Compound & Symmetry & System & Method & Remark & Result & lab value \\
\hline
NiCoSi & F-43m & - & LDA & - & mean Fermi velocity 2.731 10⁵ m/s & - \\
FeCoPdNi & Pmmm & ε_[100] = -1%, uniaxial & PBE & - & calculated band gap 0.0 eV & - \\
ZrNbRu2Si2 & Pm & at 8 GPa & revTPSS & - & density of states within about 0.4 eV of the Fermi level 0.597 states/eV per atom & - \\
Pb2CdSe3 & Immm & - & PET-OMat-S (machine-learned potential) & without LO-TO splitting & top optical phonon 139 cm-1 & - \\
CeTi2Ga2Sb & P4mm & - & PBE & - & net moment 0.1 μB/atom & - \\
Zn5Ga & P-6m2 & ε_[1-100] = -1.5%, uniaxial & PET-MAD-S 1.6 (machine-learned potential) & - & energy relative to the unstrained cell 0.565 meV/atom; uniaxial stress, positive in tension -0.819 GPa & - \\
ScAl2N3 & Immm & using the GaAl2N3 cell parameters & PBEsol & - & static permittivity 25 & - \\
In5P4Sb & I-4m2 & ε_[100] = +1%, uniaxial & PBEsol & - & volume 27 Å³/atom & - \\
Pb6OTe5 & C2/m & - & GFN1-xTB (tight binding) & - & volume 27 Å³/atom & - \\
Hg2Sb2Te5 & P3m1 & 29% unlike-species pairs, P3m1 ordering & PET-MAD-S 1.6 (machine-learned potential) & - & highest zone-centre vibration of the computed cell 156.8 cm⁻¹; energy relative to the P-3m1 order with 29% unlike pairs 34.90 meV/atom & - \\
Pd3Fe & Pm-3m & on the lattice of Ni3Fe & PBEsol & - & density of states within about 0.2 eV of the Fermi level 0.984 states/eV per atom; mean Fermi velocity 3.073 10⁵ m/s; spin polarisation near the Fermi level -51.87 %; largest spin moment on one atom 2.760 μB; Drude plasma energy (mean over directions) 7.289 eV; resistivity times mean free path, ρλ (mean over directions) 5.608 10⁻¹⁶ Ω m² & unstrained Pd3Fe (ordered AuCu3 type, Pm-3m): ordered moment = 2.73 μB (for Fe) \\
Pt4Na7Sb & R3m & using the Pt4Bi7Sb cell parameters & PBEsol & - & mean distance to the nearest neighbour 2.690 Å; mean distance from the Na site to its 4 nearest neighbours 2.937 Å & - \\
CuAu-I ordered InGaAs2 & P-4m2 & at 3 GPa & LDA & doubtful: the gap is so narrow that the bands may be crossed or inverted & calculated smallest direct gap 0.044 eV & Ga0.5In0.5As (alloy, F-43m): band gap = 0.72 eV (polycrystal, 300 K, direct, n = 5e16 to 2.5e18 cm-3, photoconductivity) \\
CSi5 & I-4m2 & - & PET-OMat-S (machine-learned potential) & - & elastic constant C44 82.51 GPa & - \\
Sc2BiAlO6 & R3 & - & LDA & - & volume 12 Å³/atom & - \\
WMo & Cmmm & ε_[001] = +0.5%, uniaxial & EAM (force field) & - & lowest optical phonon at the zone centre (negative if imaginary) 147.9 cm⁻¹ & - \\
GaAl7As4Sb4 & Cm & under biaxial strain of +3% in the (100) plane & HSE06@PBE & - & calculated band gap 0.9 eV & - \\
CuPt-ordered InGaSb2 & R3m & - & PBEsol & - & lattice constant a 4.467 Å; lattice constant c 21.93 Å; density 5.628 g/cm³; mean distance to the nearest neighbour 2.693 Å; shortest distance from In to its first shell of neighbours 2.777 Å; longest distance from In to its first shell of neighbours 2.818 Å & - \\
TmSc & P-6m2 & - & MACE-MPA-0 (machine-learned potential) & - & volume 27 Å³/atom & - \\
GeSiC2 & R3m & - & PBE0 & - & calculated smallest direct gap 4.392 eV & - \\
boron arsenide & P6_3/mmc & - & PBEsol+SOC & - & calculated band gap 0.0 eV & BAs (F-43m): band gap = 1.8 eV (approximate value) \\
InAlSb2 & I-42d & +3% biaxial (001) strain at constant perpendicular cell length & PBE+D4 & - & energy relative to the unstrained cell 17.85 meV/atom; mean in-plane stress, positive in tension 2.764 GPa & - \\
rock-salt BaSe & Fm-3m & +2.4% biaxial strain in the (001) plane & rev-vdW-DF2 & - & volume 38 Å³/atom & unstrained BaSe (Fm-3m): volume = 35.94 Å³/atom (diffraction) \\
PdZnP4 & Pc & - & WC & - & calculated band gap 0.5 eV & - \\